Computed values

[EAM (force field)] Co2 Fe1 Pt3 (Pmmm): bulk elastic modulus = 228 GPa
[PBE+D3(BJ)] PdS2 (Pbca), -0.8% biaxial strain in the (010) plane: a-axis length = 5.466 Å, lattice parameter b = 5.590 Å, c = 7.060 Å, crystal density = 5.250 g cm⁻³, mean distance to the closest neighbouring atom = 2.162 Å, shortest Pd–neighbor distance in the first coordination shell = 2.336 Å; vs experiment: PdS2 (Pbca): a = 5.46, b = 5.541, c = 7.531 Å (powder, on the paper's own axes); unstrained PdS2 (orthorhombic, Pbca): density = 4.71 g/cm³
[DFT-PBEsol] zinc-blende SiGe (F-43m): a-axis length = 5.539 Å, crystal density = 3.937 g cm⁻³, mean distance to the closest neighbouring atom = 2.398 Å
[DFT-PBE] CdZn2In2O6 (R3m), +1.6% biaxial strain in the (11-20) plane, other dimensions held: hole effective mass mh* harmonically averaged over directions = 1.008 m_0
[PET-MAD-S 1.6 (machine-learned potential)] N8 Si5 Zr1 (I-4): heat of formation = -1.16 eV per atom
[DFT-PBEsol] Ge2 Si4 W3 (Fmm2), +0.8% equibiaxial strain in (010): volume = 14.1 Å³ per atom
[PET-MAD-S 1.6 (machine-learned potential)] Sc6GaN7 (Immm), -1% biaxial strain in the (100) plane: volume = 10.9 Å³ per atom
[PET-OMat-S (machine-learned potential)] Bi2 Pd2 Sr1 Zr1 (R3m) (remark: without LO-TO splitting): highest-frequency Γ mode without LO–TO splitting = 182 cm^-1
[DFT (LDA)] rutile (titanium(IV) oxide) (remark: doubtful): static dielectric constant ε0 = 178.1; vs experiment: static permittivity = 114 (rutile, pigment)
[hybrid DFT (HSE06)] Mn3 N1 Sn1 (R-3m): maximum local spin moment = 3.308 Bohr magnetons; vs experiment: Mn3 N1 Sn1 (T1 tetragonal (c/a > 1)): ordered moment = 3.5 μB (for Mn, Mn(III) site, approximate, preliminary data, neutron diffraction)
[rev-vdW-DF2] Ge4 S1 Se3 (P21), uniaxial [010] strain of +1.2%: theoretical bandgap = 0.83 eV; vs experiment: GeS0.25Se0.75 (alloy, Pnma): band gap = 1.27 eV (nanostructure, diffuse reflectance)
[HSE06@PBE] Br1 K1 O3 (R3m), -1% equibiaxial strain in (0001): theoretical bandgap = 5.24 eV
[DFT (LDA)] alpha-nickel sulphide: heat of formation = -0.48 eV per atom; vs experiment: formation enthalpy = -92.8 kJ/mol, or -0.481 eV/atom (NiAs type, 298 K)
[PET-OMAD-S (machine-learned potential)] Mo1 O9 W2 (Cmmm): volume = 15.0 Å³ per atom
[DFT-PBEsol] Cd1 S4 Zn3 (P-43m): C44 = 39.72 GPa
[PBE+D3(BJ)] Br16 Nb3 Ta3 (Cm), +0.5% equibiaxial strain in (001): a-axis length = 12.27 Å, lattice parameter b = 7.079 Å, c = 13.50 Å, crystal density = 6.245 g cm⁻³, mean distance to the closest neighbouring atom = 2.618 Å, shortest Nb–neighbor distance in the first coordination shell = 2.568 Å
[DFT-PBEsol] SiGe5N8 (Pm), -1.2% biaxial strain in the (001) plane (remark: doubtful): hole effective mass mh* harmonically averaged over directions = 4.425 m_0, energy difference ΔE with respect to the unstrained lattice = 4.457 meV/atom
[r2SCAN+rVV10] Nb1 Se4 V1 (P-6m2): magnetic moment = 0.16 μB per atom
[r2SCAN+D3(BJ)-ATM] w-boron nitride, +0.8% equibiaxial strain in (10-10): lowest optical-branch frequency at the BZ center (negative for an imaginary mode) = 485.2 cm^-1, average electronic part of the relative permittivity = 4.474; vs experiment: unstrained BN (phase not stated): electronic permittivity = 4.5
[SevenNet-l3i5 (machine-learned potential)] Ag3 Cu1 Ni2 Sn2 (P-4m2), uniaxial [100] strain of +1.6%: volume = 16.3 Å³ per atom
[PBE+D3] Be1 S2 (Cccm), +1.5% equibiaxial strain in (001): hole effective mass mh* harmonically averaged over directions = 0.258 m_0
[DFT (LDA)] Be5 S4 Se1 (I-4m2) (remark: doubtful; without LO-TO splitting): highest-frequency Γ mode without LO–TO splitting = 690 cm^-1
[DFT-PBEsol] C1 Si2 (Cm): volume = 13.0 Å³ per atom
[revPBE+D3(BJ)] calcium selenate (F-43m): theoretical bandgap = 2.78 eV
[DFT (r2SCAN)] ZrMoN2 (R-3m), at 5 GPa: volume = 10.9 Å³ per atom
[DFT-PBE] MnPS3, sheet (remark: not the ground state): a-axis length = 6.086 Å, mean distance to the closest neighbouring atom = 2.163 Å, out-of-plane distance between the outermost atoms = 3.243 Å
[DFT-PBE] hafnium(IV) selenide (P21/c) (remark: without LO-TO splitting): highest-frequency Γ mode without LO–TO splitting = 236 cm^-1
[B3LYP] Ga1 O3 Sc1 (R-3): theoretical bandgap = 6.47 eV
[PBE0@PBE] Cd6 Hg2 Mg1 Te10 Zn1 (Pm), +2% equibiaxial strain in (001): theoretical Eg^dir = 1.472 eV
[DFT-PBE] iron distannide (Fmmm): a-axis length = 5.331 Å, lattice parameter b = 9.269 Å, c = 9.290 Å, crystal density = 8.487 g cm⁻³, mean distance to the closest neighbouring atom = 2.753 Å
[PBE+U] Bi2 Fe1 O6 Sc1 (R3): maximum local spin moment = 4.124 Bohr magnetons
[DFT-PBE] sodium tellurate(VI) (Fddd) (remark: doubtful): hole effective mass mh* harmonically averaged over directions = 3.032 m_0